When MnCoPt (P3m1) is calculated with PBE, the formation energy is -0.02 eV per atom.

We ran r2SCAN on Pt2SbAs (P-6m2) and found that its mean Fermi velocity is 7.056 10⁵ m/s.

Measurements on unstrained AlAs (zinc blende, F-43m) find a highest zone-centre phonon of 363 cm⁻¹ (Raman). We ran PBEsol on wurtzite AlAs (P63mc) (+4.5% shear strain between [0001] and [11-20]) (remark: without LO-TO splitting) and found that its highest zone-center phonon frequency is 357 cm⁻¹.

In experiments on AlP (F-43m), the Knoop hardness is 500 kgf/mm² (zincblende, 300 K) and the Debye temperature is 687 K (300 K). We ran GFN1-xTB (tight binding) on zinc-blende AlP (F-43m) and found that its Vickers hardness (empirical estimate) is 5.739 GPa, its longitudinal speed of sound in a polycrystal is 7.343 km/s, its transverse speed of sound in a polycrystal is 4.121 km/s and its elastic Debye temperature is 491.0 K.